Compound	Space group	System	Theory	Remark	Result	measured
dysprosium palladium zinc silicide (Dy<sub>2</sub>Pd<sub>3</sub>ZnSi<sub>4</sub>)	P-4m2	-	MACE-MPA-0 (machine-learned potential)	-	formation energy -0.79 eV/atom	-
CN<sub>6</sub>O	Pnma	(001)-plane biaxial strain: +1.5%	r2SCAN+D3(BJ)	doubtful: the pseudopotential, basis or grid may have caused an error	cell length a 5.452 Å; b lattice parameter 5.590 Å; lattice constant c 13.74 Å; ρ<sub>calc</sub> 1.778 g/cm3	CN6O (Pnma): a = 5.431, b = 5.797, c = 13.8 Å (150 K, diffraction, on the paper's own axes)